DFT (PBEsol) gives ThSi2-type BaGe2 in I41/amd an energy of formation of -0.55 eV per atom.
DFT (LDA) gives a (110)-oriented film of AlLi (ca. 11 Å thick, outermost lithium exchanged for cadmium) (remark: doubtful) a density of states within about 0.2 eV of the Fermi level of 0.348 states/eV per atom.
HSE06@PBE predicts that the (010) surface of BeZnSTe in Cm (5.8 Å film) has an ionization potential of 6.23 eV.
SevenNet-0 (machine-learned potential) predicts that HfSi6Ta2 in C222, #21 has an energy of formation of -0.49 eV per atom.
DFT (PBEsol) gives the (11-20) S2SeZn3 surface in P3m1, #156 (3.9 Å slab) a surface energy of 0.38 J/m².
HSE06@PBE gives As2Ga3P in Imm2, #44 a calculated band gap of 1.72 eV.
HSE06@PBE gives 4H-CdI2 a calculated smallest direct gap of 3.154 eV. Experimentally, CdI2 (P63mc) has a smallest direct gap of 3.8 eV (at an unstated temperature, by optical reflectivity, on a single crystal).
DFT (PBE) predicts that the (010) HfPbS3 surface in Pnma, #62 (3.8 Å slab) has an ionization potential of 6.41 eV.
PBE0 predicts that a neutral F vacancy in Cs2F6GaLi in P-3m1, #164 (periodic cell with 30 atoms) has a calculated widest gap near the Fermi level of 4.933 eV, a calculated gap between filled and empty levels of 2.841 eV, a net spin moment of the cell of 1 μB and a largest spin moment on one atom of 0.118 μB.
DFT (LDA) predicts that a (001) film of HfO2 (about 8 Å thick, with V for the outermost Hf) has a net moment of 0.13 μB per atom.
DFT (PBEsol) gives Al4AsIn2P5 in P3m1, #156 a hole mass (harmonic mean over directions) of 0.330 m_e and an energy of mixing from InAl2As3 and InAl2P3 in the P3m1 structure of 5.379 meV/atom.
DFT (PBEsol) gives the (100) GeNbNi2 surface in Pmmn, #59 (8.0 Å slab) a calculated band gap of 0.00 eV.